DFT results

## Pd3AlPb2Br2 [Imm2], at 4.5 GPa
LDA results
density of states within about 0.2 eV of the Fermi level: 0.351 states/eV per atom

## LiPt3B [P6/mmm]
PW91 results
volume: 15 Å³ per atom
observed: LiPt3B (P-62m): volume = 13.63 Å³/atom (diffraction)

## hexagonal WAl5 [P6322]
r2SCAN results
volume: 15 Å³ per atom

## monoclinic ordered Mg0.5Zn0.5O [Cm], -1% biaxial strain in the (100) plane
rigid-ion Morse (force field) results
energy relative to the unstrained cell: 1.278 meV/atom
mean in-plane stress, positive in tension: -1.705 GPa

## orthorhombic FePtPdNi [Pmmm], at 4 GPa
PET-OMat-S (machine-learned potential) results
volume: 13 Å³ per atom

## hexagonal TaWS4 [P-6m2], +1.5% biaxial strain in the (0001) plane
LDA results
density of states within about 0.2 eV of the Fermi level: 0.399 states/eV per atom
energy relative to the unstrained cell: 7.200 meV/atom
mean in-plane stress, positive in tension: 4.353 GPa

## rhombohedral SnSSe [R3m], on the lattice of WSSe
LDA results
density of states within about 0.2 eV of the Fermi level: 0.588 states/eV per atom
mean Fermi velocity: 7.122 10⁵ m/s

## orthorhombic TaNbO5 [Pmc21]
LDA+U results
volume: 16 Å³ per atom

## Mg3ZnO4 [P4/mmm], at 20 GPa
GW (G0W0@PBE) results
calculated smallest direct gap: 6.795 eV

## ZrRuSi2 [Pmn21]
PET-OMat-S (machine-learned potential) results
remark: without LO-TO splitting
top optical phonon: 394 cm⁻¹

## CsO [Immm]
GLLB-SC results
hole mass (harmonic mean over directions): 1.658 m_e

## trigonal ordered In0.5Al0.5N [P3m1], +1.5% biaxial strain in the (0001) plane, other dimensions held
revPBE results
hole mass (harmonic mean over directions): 0.381 m_e

## K3ClI2 [P-3m1]
PBEsol results
static permittivity: 6

## hexagonal manganese(II) selenide [P63/mmc]
PBE+rVV10L results
remark: not the ground state; doubtful
density of states within about 0.2 eV of the Fermi level: 0.606 states/eV per atom
mean Fermi velocity: 4.172 10⁵ m/s

## rhombohedral Ta3WMo3 [R3m], -0.75% biaxial strain in the (0001) plane
PBEsol results
energy relative to the unstrained cell: 2.325 meV/atom
mean in-plane stress, positive in tension: -2.726 GPa

## trigonal ordered Hg0.5Cd0.5Se [P3m1]
PBE+D3 results
energy of formation: -0.4 eV per atom

## orthorhombic ordered W0.25Mo0.75S2 [Imm2], +0.75% uniaxial strain along [100]
PBE+D3(BJ) results
calculated band gap: 0.8 eV

## orthorhombic Mg3FeSi2O8 [Pmc21], +2% biaxial strain in the (001) plane, other dimensions held
MACE-MPA-0 (machine-learned potential) results
energy relative to the unstrained cell: 8.225 meV/atom
mean in-plane stress, positive in tension: 5.754 GPa

## molybdenum(IV) telluride, ultrathin sheet
LDA results
calculated smallest direct gap: 1.234 eV

## wurtzite cadmium(II) oxide, +1% biaxial strain in the (11-20) plane
PET-OMat-S (machine-learned potential) results
energy relative to the unstrained cell: 1.057 meV/atom
mean in-plane stress, positive in tension: 1.017 GPa

## hexagonal ordered Zr2In0.5Al0.5C [P-6m2]
PET-OMat-S (machine-learned potential) results
lowest optical phonon at the zone centre (negative if imaginary): 58.59 cm⁻¹

## rhombohedral ordered AgTa0.5Nb0.5O3 [R3], at 6 GPa
PBE results
calculated smallest direct gap: 1.495 eV

## orthorhombic Ta5NbN6 [Imm2], -0.8% biaxial strain in the (001) plane
PBE results
lattice constant a: 5.793 Å
lattice constant b: 8.990 Å
lattice constant c: 5.263 Å
density: 13.11 g/cm³
mean distance to the nearest neighbour: 2.089 Å
shortest distance from Nb to its first shell of neighbours: 2.056 Å

## HgZnSe2 [P3m1], +1.6% biaxial strain in the (0001) plane, other dimensions held
r2SCAN results
calculated band gap: 0.0 eV

## PdAl2 [Fm-3m]
WC results
density of states within about 0.2 eV of the Fermi level: 0.389 states/eV per atom
mean Fermi velocity: 10.58 10⁵ m/s

## rhombohedral Cs4TiGeCl12 [R-3m]
PBEsol results
shear modulus (Hill average): 6.09 GPa
Young's modulus (Hill average): 15.52 GPa
elastic constant C11: 20.30 GPa
elastic constant C12: 7.43 GPa
elastic constant C13: 6.55 GPa

## trigonal ordered VHfS3.5Se0.5 [P3m1]
PBE+D3(BJ) results
energy of formation: -1.2 eV per atom

## Hf2SeSCl4 [P4/mmm]
rev-vdW-DF2 results
mean electron mass: 0.55 electron masses

## Al3InN4 [P-43m]
HSE06 results
calculated band gap: 3.7 eV

## tetragonal ordered SrHf0.5Zr0.5O3 [I4/m]
PBE results
energy of formation: -3.4 eV per atom

## orthorhombic Ta3VC4 [Pmmm]
PBE results
density of states within about 0.2 eV of the Fermi level: 0.397 states/eV per atom

## tetragonal ordered Cd0.5Zn0.5Se [P-4m2], +2% biaxial strain in the (001) plane
PBEsol results
mean electron mass: 0.07 electron masses